Compound & Space group & Case & Theory & Remark & Result & experimental value \\
\hline
C$_{12}$H$_{16}$AgBF$_4$N$_4$O$_2$ & P$\bar{4}$, tetragonal & - & r2SCAN+rVV10 & - & highest phonon frequency 3101 cm-1; mean phonon frequency 1056 cm-1; Debye temperature of the mean phonon frequency 2026 K; widest phonon gap 818 cm-1; zero point energy 196.4 meV/atom; isochoric specific heat at 298 K 0.968 J/(g K) & - \\
Ga$_2$O$_5$Sr$_2$ & Pbca, orthorhombic & - & r2SCAN & - & vibrational free energy (50 K) 59 meV/atom; vibrational free energy (100 K) 57 meV/atom; vibrational free energy (200 K) 46 meV/atom; vibrational free energy (298 K) 26 meV/atom; vibrational free energy (600 K) -71 meV/atom; vibrational free energy (1000 K) -255 meV/atom & - \\
AuPb$_4$Rb$_3$ & Pmmn, orthorhombic & - & r2SCAN & - & electronic permittivity 11.8; ionic permittivity 3.67; refractive index 3.44; birefringence 1.534; reflectance below the gap 0.302; electronic polarisability 62.0 Å³ per formula unit & - \\
tetragonal trisodium phosphate & - & calculated at 300 K & r2SCAN & - & lattice thermal conductivity within one 100 nm grain (a) 1.0 W/(m K); lattice thermal conductivity within one 100 nm grain (b) 1.0 W/(m K); lattice thermal conductivity within one 100 nm grain (c) 0.96 W/(m K) & - \\
Ca3MgSe4 & P4/mmm & holes & r2SCAN + SOC & - & Seebeck coefficient at 900 K (doping 1e+18 per cm³) 639 μV/K; Seebeck coefficient at 900 K (doping 1e+19 per cm³) 441 μV/K; Seebeck coefficient at 900 K (doping 1e+20 per cm³) 248 μV/K; Seebeck coefficient at 900 K (doping 1e+21 per cm³) 95 μV/K & - \\
Al$_2$CaP$_4$Sr$_2$ & C2/m, monoclinic & calculated at 300 K & r2SCAN & - & lattice thermal conductivity (a) 3.0 W/(m K); lattice thermal conductivity (b) 5.9 W/(m K); lattice thermal conductivity (c) 2.6 W/(m K) & - \\
CoRb$_2$Se$_2$ & Ibam, orthorhombic & calculated at 300 K & r2SCAN+rVV10 & - & median speed (heat carriers along the best direction) 1.3 km/s; median lifetime (heat carriers along the best direction) 5.9 ps & - \\
AgAlHg$_2$Se$_4$ & I$\bar{4}$2m, tetragonal & mobile holes (h⁺) & HSE06 + SOC & - & Seebeck coefficient at 300 K (doping 1e+18 per cm³) 563 μV/K; Seebeck coefficient at 300 K (doping 1e+19 per cm³) 368 μV/K; Seebeck coefficient at 300 K (doping 1e+20 per cm³) 188 μV/K; Seebeck coefficient at 300 K (doping 1e+21 per cm³) 78 μV/K & - \\
As$_4$BrKO$_6$ & P6/mmm, hexagonal & calculated at 300 K & r2SCAN+rVV10 & - & lattice thermal conductivity 3.6 W/(m K); isotopically pure lattice thermal conductivity 3.6 W/(m K); lattice thermal conductivity in 100 nm grains 3.3 W/(m K); lattice thermal diffusivity 1.9 mm²/s; isochoric heat capacity 1.88 MJ/(m³ K); heat capacity weighted anharmonic linewidth percent of frequency 4.4 & - \\
sodium tetrachlorocobaltate & Pnma, orthorhombic & - & r2SCAN+U & - & vibrational free energy (50 K) 28 meV/atom; vibrational free energy (100 K) 23 meV/atom; vibrational free energy (200 K) 1 meV/atom; vibrational free energy (298 K) -32 meV/atom; vibrational free energy (600 K) -177 meV/atom; vibrational free energy (1000 K) -428 meV/atom & - \\
H$_{10}$Mg$_3$Rb$_4$ & Cmce, orthorhombic & - & r2SCAN & - & static dielectric constant 8.3 & - \\
anatase hafnium oxide & - & - & r2SCAN & without LO-TO splitting & highest zone-center phonon 655 cm⁻¹ & HfO2 (P21/c): highest zone-centre phonon 773 cm⁻¹ (Raman scattering) \\
InPS$_3$Se & P1, triclinic & negative charge carriers (e⁻) & HSE06 + SOC & - & Seebeck coefficient at 600 K (doping 1e+18 per cm³) -640 μV/K; Seebeck coefficient at 600 K (doping 1e+19 per cm³) -443 μV/K; Seebeck coefficient at 600 K (doping 1e+20 per cm³) -254 μV/K; Seebeck coefficient at 600 K (doping 1e+21 per cm³) -107 μV/K & - \\
monoclinic barium bismuthate & C2/m, monoclinic & mobile holes (h⁺) & HSE06 + SOC & - & Seebeck coefficient at 600 K (doping 1e+18 per cm³) 530 μV/K; Seebeck coefficient at 600 K (doping 1e+19 per cm³) 489 μV/K; Seebeck coefficient at 600 K (doping 1e+20 per cm³) 293 μV/K; Seebeck coefficient at 600 K (doping 1e+21 per cm³) 102 μV/K & - \\
LaCuS2 & P21/c & electrons & r2SCAN + SOC & - & highest power factor over relaxation time (with a coefficient of at least 100 microvolt per K, 300 K) 4.9 ×10¹⁰ W/(m K² s) & - \\
SeSi$_2$ & Cmcm, orthorhombic & mobile holes (h⁺) & r2SCAN + SOC & The undoped crystal's own electrons and holes change the coefficient by 10 μV/K or more up to 10¹⁹ per cm³ at 300 K, up to 10²⁰ at 600 K and up to 10²⁰ at 900 K, and the second set's often at heavier doping and lower temperature too. Those values, of which some even have their sign reversed, hang on the gap, and on giving electrons and holes the same relaxation time. r2SCAN usually makes a gap too narrow. HSE06 gives these bands a gap of 0.50 eV & Seebeck coefficient at 300 K (doping 1e+18 per cm³) 13 μV/K; Seebeck coefficient at 300 K (doping 1e+19 per cm³) 162 μV/K; Seebeck coefficient at 300 K (doping 1e+20 per cm³) 71 μV/K & - \\